First-principles data

Compound & Symmetry & Case & Method & Volume [A^3/atom] & lab value \\
\hline
CdZrO$_{2}$Br$_{2}$ & P4mm, #99 & under 4 GPa pressure & LDA & 17 & - \\
Hf3ZrO8 & Pmm2 & -1% uniaxial strain along [001] & LDA & 11 & - \\
MnFeNi$_{2}$P$_{2}$ & Pmn2$_{1}$, #31 & +2% axial strain in the [100] direction & PET-OMat-S (machine-learned potential) & 11 & - \\
Co2PtNi & Cmmm & -0.75% uniaxial strain along [001] & PBEsol & 12 & - \\
ordered InAs$_{0.5}$P$_{0.5}$ & P$\bar{4}$m2, #115 & - & revPBE & 29 & - \\
antifluorite Rb$_{2}$Se & - & under 2 GPa pressure & CHGNet 0.3.0 (machine-learned potential) & 40 & Rb2Se (Fm-3m) at ambient pressure: volume = 42.97 Å³/atom (diffraction) \\
Be2TiScSi2 & P-3m1 & at 4 GPa & SevenNet-0 (machine-learned potential) & 13 & - \\
PtSn4 & Ccce & - & r2SCAN & 24 & volume = 23.39 Å³/atom (diffraction) \\
Sn$_{2}$GeTe$_{3}$ & P$\bar{3}$m1, #164 & biaxially strained by -1% in the (11$\bar{2}$0) plane & PET-MAD-S 1.6 (machine-learned potential) & 30 & - \\
rock-salt ScS & Fm$\bar{3}$m, #225 & biaxially strained by -1% in the (001) plane & r2SCAN & 17 & unstrained ScS (Fm-3m): volume = 17.23 Å³/atom (diffraction) \\
L12 Ni$_{3}$Ge & - & - & MS2 & 11 & - \\
SnGeBi2Te5 & R3m & - & rev-vdW-DF2 & 33 & - \\
Ba$_{2}$CaPb$_{3}$O$_{9}$ & P$\bar{3}$m1, #164 & - & SevenNet-0 (machine-learned potential) & 16 & - \\
Pt$_{2}$InP & Pmn2$_{1}$, #31 & - & PET-OMAD-S (machine-learned potential) & 17 & - \\
SiC & P$\bar{6}$m2, #187 & - & GFN1-xTB (tight binding) & 10 & SiC (R3m): volume = 10.35 Å³/atom (diffraction) \\
ordered CuIn$_{0.5}$Ga$_{0.5}$O$_{2}$ & P$\bar{3}$m1, #164 & - & PBE+U+D3(BJ) & 13 & - \\
NaYMnO$_{4}$ & Pbcm, #57 & - & PBE+U & 12 & - \\
MoN & P6$_{3}$/mmc, #194 & biaxially strained by +1% in the (0001) plane & PBEsol & 10 & unstrained MoN (P63mc): volume = 10.01 Å³/atom (diffraction) \\
β-tin Si & I4$_{1}$/amd, #141 & +3% axial strain in the [110] direction & PBEsol & 15 & unstrained Si (Fd-3m): volume = 20.02 Å³/atom (diffraction) \\
quartz (SiO$_{2}$) & P3$_{2}$21, #154 & - & PBE+D3(BJ) & 13 & volume = 12.58 Å³/atom (diffraction) \\
B8 FeO & P63/mmc & +3% uniaxial strain along [11-20] & PBE & 10 & unstrained FeO (R-3m): volume = 10.07 Å³/atom (8 K, diffraction) \\
anatase (TiO$_{2}$) & - & - & PET-MAD-S 1.6 (machine-learned potential) & 11 & volume = 11.36 Å³/atom (diffraction) \\
rutile-type MgF$_{2}$ & - & +1.6% axial strain in the [110] direction & vdW-DF-C09 & 11 & unstrained MgF2 (P42/mnm): volume = 10.73 Å³/atom (diffraction) \\
NbH$_{5}$ & I4/m, #87 & - & r²SCAN+D3(BJ) & 6 & - \\
DyNi2Ge & Pnma & - & PBE & 16 & - \\
Pb$_{3}$Ti$_{2}$SnO$_{9}$ & Cm, #8 & -2% axial strain in the [001] direction & BLYP & 15 & - \\
Li4NiSi2O7 & Cc & - & PBE+U & 10 & - \\
In$_{4}$NPAs$_{2}$ & R3m, #160 & - & GFN1-xTB (tight binding) & 24 & - \\
Ba$_{4}$Zr$_{3}$SnO$_{12}$ & P4/mmm, #123 & biaxially strained by +2% in the (001) plane & PBE & 15 & - \\
CuAu-I ordered In$_{0.5}$Ga$_{0.5}$As & - & - & LAK & 27 & - \\
CsCl-type LaHg & Pm$\bar{3}$m, #221 & biaxially strained by +3% in the (001) plane & r2SCAN & 30 & unstrained LaHg (Pm-3m): volume = 28.85 Å³/atom (diffraction) \\
ordered PbS$_{0.8}$Se$_{0.2}$ & I4/mmm, #139 & under 4.5 GPa pressure & MACE-MPA-0 (machine-learned potential) & 26 & - \\